Simulation summary

We ran vdW-DF3-opt2 on As₂Se₃ (R3̄m) and found that its magnetic moment is 0.0 μB/atom.
When GeSi₅P₄ (C2/m) is calculated with DFT (r2SCAN), the magnetic moment is 0.0 μB/atom.
We ran r2SCAN+D4 on ZrCl3 (P-1) and found that its magnetic moment is 0.0 μB/atom.
We ran r2SCAN+rVV10 on BiSBr (P3m1) and found that its magnetic moment is 0.0 μB/atom.
We ran DFT (r2SCAN) on HgNiF6 (R-3m) and found that its magnetic moment is 0.0 μB/atom.
We ran r2SCAN+rVV10 on ScAlCO (R3̄m) and found that its magnetic moment is 0.0 μB/atom.
We ran DFT (r2SCAN) on SrAu₃Ge (P4mm) and found that its magnetic moment is 0.0 μB/atom.
We ran DFT (r2SCAN) on Ti₄SnN₃ (P6₃/mmc) and found that its magnetic moment is 0.0 μB/atom.
When Zn₂GeMo₂O₈ (P6₃cm) is calculated with DFT (r2SCAN), the magnetic moment is 0.0 μB/atom.
We ran DFT (r2SCAN) on tetragonal Fe₂B and found that its magnetic moment is 1.5 μB/atom. When Fe2B (I4/mcm) is measured, the net moment is 1.27 μB/atom (at a low temperature, by magnetometry, on a single crystal).
When ScIrSb (F4̄3m) is calculated with DFT (r2SCAN), the magnetic moment is 0.0 μB/atom.
When BaZnSb (P3m1) is calculated with r2SCAN+rVV10, the magnetic moment is 0.0 μB/atom.
We ran vdW-DF-cx on CuGaI₄ (Pban) and found that its magnetic moment is 0.0 μB/atom.
When TbRhH2 (Fm-3m) is calculated with DFT (r2SCAN) (remark: 4f moments left out; the magnetic order is undecided), the magnetic moment is 0.1 μB/atom.
We ran r2SCAN+rVV10 on Al₂TaO₄(PO₄) (I4̄) and found that its magnetic moment is 0.0 μB/atom.
When Pt₂CdGa (P4/mmm) is calculated with DFT (r2SCAN), the magnetic moment is 0.0 μB/atom.